DFT results

AlSn2NbO6 (space group Amm2, no. 38)
functional: mBJ
computed band gap: 1.6 eV

Ag2GeS3 (space group Cmc21, no. 36), +1.6% equibiaxial strain in (100)
functional: revTPSS
computed band gap: 0.6 eV
experiment: Ag2GeS3 (Cmc21): optical gap 2.04 eV (extrapolated as for an indirect gap, at an unstated temperature, by diffuse reflectance, on a polycrystalline sample)

YNbO4 (space group P-4m2, no. 115)
functional: GW (G0W0@HSE06)
computed band gap: 3.3 eV
experiment: YNbO4 (monoclinic fergusonite, C2/c): band gap 4.56 eV (powder, 300 K, diffuse reflectance)

Au5Ag4Bi (space group P3m1, no. 156), at the lattice parameters of Au5In4Bi
functional: DFT-HSE06
computed band gap: 0.0 eV

Y2CoIr2Pd (space group C2/m, no. 12)
functional: HISS
remark: not the ground state
computed band gap: 0.0 eV

scheelite-type SrWO4
functional: DFT-HSE06
computed band gap: 6.0 eV

CaEuFe4Si4 (space group Cmmm, no. 65), (010)-plane biaxial strain: -3%, cell clamped out of plane
functional: DFT-HSE06
computed band gap: 0.0 eV

Sc2Zn5Cd (space group Amm2, no. 38)
functional: DFT-r2SCAN
computed band gap: 0.0 eV

Ag3InSnBi (space group R3, no. 146), under +1.5% shear between [0001] and [1-100]
functional: DFT (LDA)
computed band gap: 0.0 eV

Hf3Zr2VN6 (space group P3m1, no. 156), +1% equibiaxial strain in (0001)
functional: DFT-HSE06
computed band gap: 0.0 eV

R-phase NiTi (space group P-3, no. 147), under +2.25% shear between [0001] and [1-100]
functional: DFT-HSE06
computed band gap: 0.0 eV
experiment: unstrained NiTi (phase not stated): band gap 0 eV (metallic, no gap)

Fe2CuAlC (space group P4/mmm)
functional: DFT-HSE06
computed band gap: 0.0 eV

TaNiGa (space group Cmcm, no. 63), (010)-plane biaxial strain: -3%, cell clamped out of plane
functional: DFT-PBEsol
computed band gap: 0.0 eV

In3Ga4P3Sb4 (space group R3m, no. 160), under uniaxial strain of +0.75% in the [0001] direction
functional: DFT-PBEsol
computed band gap: 0.0 eV

Br (space group Cmce, no. 64), pressure: 2 GPa
functional: r2SCAN+rVV10
computed band gap: 1.9 eV

Nb4Mn2Ir4NiPtAl4 (space group I-42m, no. 121)
functional: DFT-r2SCAN
computed band gap: 0.0 eV

HgInBr4 (space group P-1), on the lattice of HgGaBr4
functional: GW (G0W0@r2SCAN)
computed band gap: 3.9 eV

In2Al5GaTe4S4 (space group Cm, no. 8), +1.2% equibiaxial strain in (100)
functional: HSE06+D3
computed band gap: 0.8 eV

Mg2Cd3S5 (space group I-4m2, no. 119)
functional: DFT-HSE06
computed band gap: 2.9 eV

C13H10N4O5 (space group C2, no. 5), -3% equibiaxial strain in (010)
functional: HSE06+D3
computed band gap: 2.9 eV

TaMo3Se8 (space group P-6m2, no. 187), -0.8% equibiaxial strain in (0001)
functional: GFN1-xTB (tight binding)
remark: doubtful: it relaxed to a cell whose proportions differ from the given one's by over 8%
computed band gap: 0.0 eV

Hf3Pd5 (space group P4/mmm, no. 123)
functional: MS2
computed band gap: 0.0 eV

GaAlO3 (space group R3m, no. 160)
functional: DFT-HSE06
computed band gap: 4.8 eV
experiment: GaAlO3 (alloy, R-3c): band gap 6.45 eV (film, XPS energy-loss onset)

ε-Fe
functional: HSEsol
computed band gap: 0.0 eV
experiment: Fe (Im-3m): band gap 0 eV (a metal, no gap)